crystal, space group, case, experiment, functional, remark, bulk modulus [GPa]
Mo3 S6 Se2 W1, "P-6m2, hexagonal", -, -, GFN1-xTB (tight binding), doubtful: it relaxed to a cell whose proportions differ from the given one's by over 8%, 54
In1 Te1, "P63/mmc, hexagonal", -, In1 Te1 (I4/mcm): bulk modulus = 28.7 GPa (high-pressure diffraction), PBEsol+D3(BJ), -, 30
ordered Mg0.5Zn0.5S, "R3m, rhombohedral", -, -, MACE-MPA-0 (machine-learned potential), -, 63
Ga1 In2 Sb3, "I-4m2, tetragonal", -, -, PET-OMat-S (machine-learned potential), -, 37
Ag1 As1 Ca1, "P63/mmc, hexagonal", -, -, SevenNet-0 (machine-learned potential), -, 55
trigonal Te, -, -, bulk modulus = 22 GPa (trigonal), DFT (LDA), -, 40
O4 Sb1 Ta1, "Cmmm, orthorhombic", -, -, DFT-PBE, -, 150
TaW, Cmmm, -, -, DFT-r2SCAN, -, 255
Bi2 Cd1, "P6/mmm, hexagonal", constrained to the TlBi2 lattice, -, DFT-PBE, -, 32
TiNbCGe, R3m, -, -, PET-MAD-S 1.6 (machine-learned potential), -, 145
As4 Ga1 Sc3, "P3m1, trigonal", constrained to the In3GaAs4 lattice, -, DFT-PBEsol, -, 56
Au2AgIn, P-6m2, -, -, PET-OMat-S (machine-learned potential), -, 68
SnSi7C8, P3m1, -, -, PET-OMat-S (machine-learned potential), -, 190
In2 N5 Sc2 Y1, "R3m, rhombohedral", "R3m ordering, 12% unlike pairs", -, PET-OMat-S (machine-learned potential), -, 169
Cd2STe, R3m, -, -, RPBE, -, 36
ZrHf5C6, C2/m, -, -, MACE-MPA-0 (machine-learned potential), -, 284